Calculated properties

Calculations on trigonal Hf2VSSe5 (space group #156) (using the Hf2SnSSe5 cell parameters) with PBEsol+DMFT yield a theoretical band gap of 0.00 eV.
With r²SCAN0, we obtain for half-Heusler NaMgP (space group F-43m) a theoretical band gap of 3.31 eV.
Calculations on monoclinic Tl2HfZrS4Cl2 (space group #6) with HISS yield a theoretical band gap of 2.39 eV.
With HSE, we obtain for monoclinic Hf2GeSiO8 (space group #12) a theoretical band gap of 3.34 eV.
Calculations on cubic MnGa (space group #221) with GW (G₀W₀@PBEsol) yield a theoretical band gap of 0.00 eV.
Measurements on Al0.5In0.5N (alloy, wurtzite, P63mc) find an optical gap of 2.56 eV (film, sputtered on sapphire, degenerate n-type 10^20-10^21 cm-3, Burstein-Moss shifted). With r²SCANh, we obtain for monoclinic InAlN2 (space group #8) a theoretical band gap of 2.27 eV.
In the lab, unstrained TaSe2 (P63/mmc) shows a band gap of 0 eV (a metal, no gap). Calculations on 1T-TaSe2 (space group P-3m1) (-1.6% uniaxial strain along [11-20]) with r²SCAN+D3(BJ) yield a theoretical band gap of 0.00 eV.
With WC, we obtain for hexagonal SrCu2Al (space group #194) a theoretical band gap of 0.00 eV.
With HSE06+D3(BJ), we obtain for monoclinic Zr2IClBr4 (space group #6) a theoretical band gap of 0.81 eV.
Calculations on tetragonal Al2TeSe4 (space group #87) with DD-r²SCANH yield a theoretical band gap of 2.34 eV.
With HISS+SOC, we obtain for hexagonal TaHf2AlB8 (space group #191) a theoretical band gap of 0.00 eV.
As measured, GeTe (R3m) at ambient pressure has an optical gap of 0.5 eV. With mBEEF, we obtain for α-germanium telluride (1.5 GPa) a theoretical band gap of 0.32 eV.
Calculations on monoclinic Au2SbTe (space group #8) with HSEsol yield a theoretical band gap of 0.00 eV.
Calculations on tetragonal CdSnGe2As4 (space group #82) with HSE03 yield a theoretical band gap of 0.00 eV.
With DFT-LDA, we obtain for rhombohedral Nb4Ru (space group #166) a theoretical band gap of 0.00 eV.
Calculations on InGa2AlP4 (space group I-4) with HSE yield a theoretical band gap of 2.35 eV.
In experiments on SrY2O4 (Pnma), the band gap is 6.1 eV (vacuum-ultraviolet reflectance). Calculations on cubic strontium yttrium oxide (SrY2O4) (space group #227) with GAM yield a theoretical band gap of 3.75 eV.
When MgNb2O6 (Pbcn) is measured, the optical gap is 4.2 eV (single crystal, 15 K, optical absorption edge). Calculations on orthorhombic magnesium niobate (MgNb2O6) (space group #60) with PBEsol+DMFT yield a theoretical band gap of 4.80 eV.
Experimentally, Zn0.75Mg0.25S (alloy, P63mc) has a band gap of 3.95 eV (film, 300 K, optical transmission). Calculations on MgZn3S4 (space group Amm2) with DFT-LDA yield a theoretical band gap of 2.04 eV.
With HSE, we obtain for beta-chromium(II) diphosphate (remark: not the ground state) a theoretical band gap of 4.03 eV.
Calculations on tetragonal aluminium monoxide (AlO) (space group #139) with HSE yield a theoretical band gap of 3.70 eV.
With HISS, we obtain for KLu2FeSe6 (space group R-3) (remark: doubtful) a theoretical band gap of 0.43 eV.
Calculations on cubic TiAuIn (space group #216) with PBEsol+DMFT yield a theoretical band gap of 0.39 eV.
Calculations on Pb2Si3C3 (space group Pm) with MS-B86bl yield a theoretical band gap of 0.00 eV.
With GGA-PBEsol, we obtain for trigonal Lu3N2 (space group #164) (using the Sc3N2 cell parameters) a theoretical band gap of 0.00 eV.
Calculations on monoclinic HfSn2GeO8 (space group #12) with GGA-PBEsol yield a theoretical band gap of 1.91 eV.
In experiments on MgZn2O3 (alloy, P63mc), the band gap is 3.99 eV (film, optical transmission). With r²SCAN0, we obtain for orthorhombic MgZn2O3 (space group #71) a theoretical band gap of 4.67 eV.
With TASK, we obtain for Rb2Li2GeO4 (space group C2/m) a theoretical band gap of 4.35 eV.
With HSE, we obtain for rhombohedral Na2MgSnBr6 (space group #146) a theoretical band gap of 3.86 eV.
As measured, unstrained Ti (hexagonal) has a band gap of 0 eV (a metal, no gap). With HSE, we obtain for hexagonal titanium (Ti) (space group #191) (uniaxial strain ∥ [1-100]: +2.4%) a theoretical band gap of 0.00 eV.
Calculations on rhombohedral YHf2 (space group #166) with optB86b-vdW yield a theoretical band gap of 0.00 eV.
Calculations on tetragonal RbMg4P3 (space group #123) with HSE yield a theoretical band gap of 1.98 eV.